* ordered W0.5Mo0.5Se1.5Te0.5 [P3m1]: PBE+D3(BJ) average volume per atom 21 A^3/atom
* stishovite (SiO2): PBEsol G_VRH 211.5 GPa, VRH Young's modulus 511.8 GPa, c11 424.5 GPa, c12 200.5 GPa, c13 184.7 GPa [lab value: shear modulus = 220 GPa (stishovite), Young's modulus = 531 GPa (ultrasonic sound velocities), C11 = 453 GPa (stishovite (rutile structure), 298 K), C12 = 211 GPa (stishovite (rutile structure), 298 K), C13 = 204 GPa (stishovite, Brillouin scattering)]
* Bi1 Cu1 F1 N1 [P3m1]: GW (G0W0 from PBE) computed minimum direct band gap 0.835 eV
* Co3MnFeSi3 [P-31m]: PBE magnetization M 0.6 μ_B/atom
* wurtzite InBi, in the unit cell of InSb: PBE (remark: without LO-TO splitting) highest optical phonon frequency at Γ 156 cm⁻¹
* Ge2 O6 Ta1 Y1 [Fm-3m], in the unit cell of ScGe2TaO6: mBJ reciprocal of the direction-averaged inverse hole effective mass 0.519 m_e
* ordered In0.4Ga0.4Al0.2As [Cm], uniaxial ε_[001] = +1.5%, ε⊥ = 0: r²SCAN computed band-gap energy 0.6 eV
* Mn1 O7 Sb2 Zn1 [C2], uniaxial strain ∥ [010]: -0.8%: LDA largest atomic spin magnetic moment 4.647 μB, E_strain 0.092 meV per atom, uniaxial tensile stress (negative in compression) -0.252 GPa
* NaCl-type SrSe: r²SCAN unit cell dimension a 6.277 Å, D_calc 4.473 g/cm³, average nearest-neighbour interatomic distance 3.139 Å, shortest Sr nearest-neighbour distance 3.139 Å, longest center-to-vertex distance in the Sr coordination polyhedron 3.139 Å [lab value: a = 6.23 Å (cF8), density = 4.54 g/cm³]
* Au1 Ga1 O2 [P4mm]: r2SCAN+rVV10 electronic DOS in a window of about ±0.2 eV centered on the Fermi energy 0.401 states/eV per atom, ⟨vF⟩ 6.316 10⁵ m/s
* Cl1 In2 P1 Pd3 [R3m]: SevenNet-l3i5 (machine-learned potential) lowest zone-center optical phonon frequency (negative if imaginary) 34.46 cm⁻¹
* O1 P2 Sr4 [I4/mmm], in the unit cell of Sr4As2O: LAK computed band-gap energy 1.9 eV
* ordered TiSi0.5Ge0.5 [P-6m2], (0001) biaxial strain, ε∥ = -2.4%, ε⊥ = 0: r²SCAN (remark: doubtful) electronic DOS in a window of about ±0.2 eV centered on the Fermi energy 0.337 states/eV per atom
* ordered Ga0.25Al0.75N [Pm], [100]–[010] shear strain: +3.6%: HSE06+D3(BJ)-ATM computed band-gap energy 4.8 eV [lab value: Ga0.25Al0.75N (alloy, P63mc): band gap = 5.2 eV (film, doped, 295 K, photoluminescence)]
* defect chalcopyrite CdGa2Se4: MACE-MPA-0 (machine-learned potential) average volume per atom 27 A^3/atom [lab value: volume = 25.28 Å³/atom (diffraction)]
* Pb3 S8 Si1 [R-3m], in the unit cell of Sn3SiS8: LDA average nearest-neighbour interatomic distance 2.442 Å, ⟨d⟩ from the Pb site to its 6 NNs 2.631 Å
* Hg4 Ni1 [Im-3m], at a pressure of 3 GPa: r²SCAN electronic DOS in a window of about ±0.2 eV centered on the Fermi energy 0.233 states/eV per atom
* ordered Zr0.5Ti0.5Si [Cmmm]: PBEsol D_calc 5.123 g/cm³, average nearest-neighbour interatomic distance 2.635 Å, unit cell dimension a 3.753 Å, b lattice parameter 4.427 Å, cell parameter along the c axis 7.619 Å, ⟨d⟩ from the Zr site to its 12 NNs 2.883 Å
* Na1 Nb1 Rb1 Se2 [P3m1]: PET-OMat-S (machine-learned potential) formation energy -0.6 eV per atom
* LaNiBN [P4/nmm]: r²SCAN electronic DOS in a window of about ±0.2 eV centered on the Fermi energy 0.435 states/eV per atom
* Nb1 O5 V1 [Cm], under biaxial strain of -2.4% in the (001) plane: PBEsol (remark: doubtful) reciprocal of the direction-averaged inverse hole effective mass 2.125 m_e
* Sr2OI2 [Cmmm]: SevenNet-0+D3(BJ) (machine-learned potential) B0 33 GPa
* ordered Cd0.2Mg0.8S0.6Se0.4 [R3m]: r2SCAN+rVV10 average volume per atom 24 A^3/atom
* 3C-SiC: PW91 (remark: doubtful: it includes the strain energy of another functional's geometry) formation energy -0.3 eV per atom [lab value: formation enthalpy = -62.7 kJ/mol (3C, 298 K)]